Computed values

HISS predicts that N on O's site in amorphous In-Zn oxide (In:Zn = 1:5) (at an O site originally bonded to Zn at 2.02 Å, Zn at 2.04 Å, Zn at 2.05 Å, In at 2.30 Å) (remark: a learned potential made the glass; not checked against measurements, and a related check on crystals missed; one site in one model) has a reaction energy of filling the O vacancy (negative if favourable) (from ½N2, charge 0 when empty and -1 when filled, Fermi level at the conduction band minimum) of -0.52 eV and a reaction energy of filling the O vacancy (negative if favourable) (from ½N2, charge +2 when empty and -1 when filled, Fermi level at the conduction band minimum) of -0.85 eV.

r2SCAN predicts that an In_{Be} center in wurtzite BeO (space group P63mc, No. 186) (q = +1) has an on-site force constant of In (softest direction) of 28.3 eV/Å², an on-site force constant of In (intermediate direction) of 30.7 eV/Å² and an on-site force constant of In (stiffest direction) of 30.7 eV/Å².

rev-vdW-DF2 gives the (102) face of IrSi (space group Pnma, No. 62) (outer planes as cut: Ir/Ir/Si/Ir at depths of 0.0/0.5/1.1/1.4 Å, axes: 5.6 × 3.3 × 6.3 Å) (remark: not checked against measurements) a work function of 4.93 eV. When IrSi (Pnma) is measured, the work function is 5.08 eV (photoemission in UHV).

HISS gives oxygen vacancy in amorphous mixed Ga–Zn oxide, metal ratio Ga:Zn = 1:5 (150-atom supercell, sample 4, EF at the CBM, referenced to ½O2) (remark: a learned potential made the glass; not checked against measurements) a formation energy at the most stable site (charge +2) of 4.05 eV and a formation energy at the most stable site (charge 0) of 3.22 eV.

vdW-DF2 predicts that BiMe3 adsorbed on bare Cu(111) (molecular adsorption, coverage 1.14 nm⁻²) (remark: the same calculation in r2SCAN+rVV10 missed its lab check) has an adsorption energy (negative if bound) of -0.56 eV.

PBEsol gives a Ti_{Al} center in Mo3Al (space group Pm-3n, No. 223) (remark: not checked against measurements) a formation energy relative to that of Ti's most stable site (extreme Mo-rich limit, where a native defect costs no energy) of 0.00 eV, a formation energy relative to that of Ti's most stable site (extreme Al-rich limit, where a native defect costs no energy) of 2.08 eV and a formation energy relative to that of Ti's most stable site (chemical potentials midway between their two extremes) of 0.72 eV.

a collision-limit estimate on ωB97M(2)//PBE0-D3(BJ) gives the gas-phase reaction Hf(MeCp)2Me(OMe) → Hf(MeCp)Me(OMe) + MeCp (remark: not checked against measurements) a log10 of an upper bound on the high-pressure rate constant in s⁻¹ (200 °C) of -23.5, a log10 of an upper bound on the high-pressure rate constant in s⁻¹ (300 °C) of -15.6 and a log10 of an upper bound on the high-pressure rate constant in s⁻¹ (400 °C) of -10.1.

RPBE//rev-vdW-DF2 gives CH2OH(ads) → CHOH(ads) + H(ads) on the Mo(321) surface an activation barrier from the adsorbed reactant of 0.98 eV.

r²SCAN+rVV10 with PBEsol's Born charges and ε∞ predicts that NaCl-type MgO ((001) film clamped to the lattice of TiN, space group I4/mmm, pseudocubic axes a ≤ b, single domain at 0 K and fixed strain) (remark: not checked against measurements; functionals give different space groups; r2SCAN+rVV10 misses the rise in permittivity seen in real (Be,Mg)O films) has a mean static permittivity of 9.85, a static permittivity normal to the film of 8.75, a static permittivity along a of 10.4, a static permittivity along b of 10.4 and a static permittivity along c of 8.75.

transition-state theory on HSE06-D3(BJ)//r²SCAN+rVV10 predicts that the reaction Hf(MeCp)2Me(OMe) → Hf(MeCp)2(OMe)* + Me* (Hf(MeCp)2Me(OMe) = methoxo(methyl)bis(methylcyclopentadienyl)hafnium) on Cu2O(100) with a bridging OH density of 5.6 nm⁻², as a model of the native oxide on Cu (1.43 nm² surface unit cell, gas-phase pressure of 10 Pa) (remark: r2SCAN+rVV10 missed its lab check on sticking probabilities; the product can fall back, so it assumes a further step that takes 1 s; with estimated vibrations) has a log10 of the net rate per site in s⁻¹, ignoring competing reactions (150 °C) of -2.4, a log10 of the net rate per site in s⁻¹, ignoring competing reactions (250 °C) of -3.1, a log10 of the net rate per site in s⁻¹, ignoring competing reactions (350 °C) of -5.2 and a log10 of the net rate per site in s⁻¹, ignoring competing reactions (450 °C) of -6.9.

rev-vdW-DF2 gives the reaction CoCp2* + O* → Co(cyclo[CCHCHCHCH])(Cp)* + OH* on Co(0001) (remark: this method missed its lab check) an activation barrier from the separately adsorbed reactants of 0.79 eV.

r²SCAN+rVV10 gives SiMe2Cl2 adsorbed on bare CoSi2(111), ending in a Si-Co-Si trilayer (molecular adsorption, coverage 0.91 nm⁻²) (remark: at best metastable, as a reacted form is lower in r2SCAN+rVV10) a net Bader charge on the adsorbate of -0.03 e and a work function change on adsorption of -0.61 eV.

r²SCAN+rVV10//rev-vdW-DF2 gives CH2OH(ads) → CH2(ads) + OH(ads) on mixed-terminated (Al/Rh) RhAl(110) (remark: the same calculation in rev-vdW-DF2 missed its lab check) an activation barrier from the adsorbed reactant of 0.54 eV.

LDA gives wurtzite AlN with Sc on 8.33% of the cation sites ((0001) film at +3% biaxial strain, one quasi-random Al44Sc4N48 cell) (remark: not checked against measurements) a lattice constant a of 3.219 Å and a lattice constant c of 4.821 Å.

HISS gives an O vacancy with extra NH, near the a-Al2O3/a-In3GaZn2O8 interface (0.4 Å deep in a-In3GaZn2O8, measured from interface 1) (remark: one site in one model; includes a wider rearrangement of the stack; the same calculation in HSE06 missed its lab check) a transition level above valence band of amorphous In3GaZn2O8 (+3/0) of 2.14 eV.

r²SCAN+rVV10 gives an MFM capacitor at V = 0 (film: Pca21 Hf0.5Zr0.5O2 (001), both electrodes: W (110)) (thickness: 8 cation planes, alloy: ordered, electrodes: bcc W strained to the film, model: abrupt, single-domain, P reference: cubic fluorite, top interface: 100% La on the outermost cation sites and 1/2 O removed per site, P direction: top to bottom) (remark: the same calculation in HSE06 missed its lab check) an electron barrier (interface that the polarization points away from) of 2.28 eV, an electron barrier (interface that the polarization points toward) of 1.93 eV, a hole barrier (interface that the polarization points away from) of 2.33 eV and a hole barrier (interface that the polarization points toward) of 2.68 eV.

r2SCAN gives brittle cleavage parallel to the (100) crystallographic plane of TiSi2 (space group Fddd, No. 70) (C54 crystal, b axis shortest and c longest, split between planes spaced 0.62 Å to give two silicon-terminated surfaces) (remark: r2SCAN probably overstates the clean faces' magnetism) a rigid separation energy (at a rigid opening of 1.05 Å) of 2.233 J/m², a rigid separation energy (at a rigid opening of 1.4 Å) of 2.966 J/m², a rigid separation energy (at a rigid opening of 1.9 Å) of 3.607 J/m², a rigid separation energy (at a rigid opening of 2.6 Å) of 3.938 J/m², a rigid separation energy (at a rigid opening of 3.6 Å) of 4.081 J/m² and a rigid separation energy (rigidly separated, far apart) of 4.146 J/m².

r2SCAN predicts that B on Si's site next to interstitial Na in alpha-quartz SiO2 (space group P3221) (charge 0, C1 symmetry, local vibrational mode: the highest of 3, mostly of atoms other than the defect's B, in a phonon gap) has a share of the mode's kinetic energy (on an O 1.50 Å from the defect's B) of 0.25, a share of the mode's kinetic energy (on an O 1.51 Å from the defect's B) of 0.21, a share of the mode's kinetic energy (on a nearby O) of 0.15, a share of the mode's kinetic energy (on a nearby Si, the higher in share of 2 such) of 0.14 and a share of the mode's kinetic energy (on a nearby Si, the lower in share of 2 such) of 0.12.

B3LYP-D4/C-PCM with no outer waters gives [TiO(C2H3O2)(OH)3(H2O)]²⁻ in aqueous solution (distorted octahedral, singlet, ligand bound by 1 carboxyl O; ligand, in any protonation state: acetate) a O-H bond length of the most positive H of 0.969 Å, a zero-point energy of 303.7 kJ/mol and a coordination number of Ti of 6.

binary-encounter-Bethe (BEB) theory on Hartree-Fock orbitals with an ωB97M-V threshold gives gaseous B(SiCl3)Cl2 (name: dichloro(trichlorosilyl)borane) (remark: not checked against measurements) a peak total electron-impact ionization cross section of 18.6 Å² and an electron energy at the peak of the ionization cross section of 72 eV.

HSE06 on r²SCAN+rVV10 geometries gives La,F-codoped t-Hf0.5Zr0.5O2 (P42/nmc) with 12.5% La on the cation sublattice and 6.25% F on the anion sublattice (σ = 0, single SQS configuration, Hf14Zr14La4O60F4) (remark: not checked against measurements; the tetragonal cell is distorted, and is tetragonal only on average) a calculated band gap (counting any defect levels) of 5.69 eV.

DD-r²SCAN gives the (O_{i} + O_{i}) complex in beta-Si3N4 (lowest-energy structure taken separately for each charge) (remark: not checked against measurements) a relaxation volume (charge -2, Fermi level at the valence band top) of 11.4 Å³, a relaxation volume (charge -2, Fermi level at the conduction band bottom) of 6.9 Å³, a slope of the formation energy with tensile biaxial strain in the (001) plane (charge -2, Fermi level at the valence band top) of -320 meV/%, a slope of the formation energy with tensile strain under uniaxial stress along [100] (charge -2, Fermi level at the valence band top, minimum over orientations) of -182 meV/% and a slope of the formation energy with tensile strain under uniaxial stress along [100] (charge -2, Fermi level at the valence band top, maximum over orientations) of -17 meV/%.

r²SCAN+rVV10 predicts that Ti-doped Pbcn Hf0.5Zr0.5O2 (6.25 cat.% Ti) (epitaxially strained to the (111) plane of the polar phase at +3% biaxial strain, in its own lowest-energy orientation, single Hf15Zr15Ti2O64 SQS) has a volume per cation site of 36.08 Å³ and a mean in-plane stress (positive if tensile) of 3.6 GPa.

LC-ωPBE-D3(BJ)/SMD//B3LYP-D4 gives the aqueous reaction Si(NHSiH3)2F-NHSiH3 + F⁻ + NH4⁺ (Si–N cleavage, silicon nitride cluster model) (associative mechanism, 3 additional explicit waters, preformed etchant complex at 1 mol/L) (remark: this method missed its lab check) a Gibbs energy of the product complex relative to the separated reactants (25 °C) of -15.0 kJ/mol.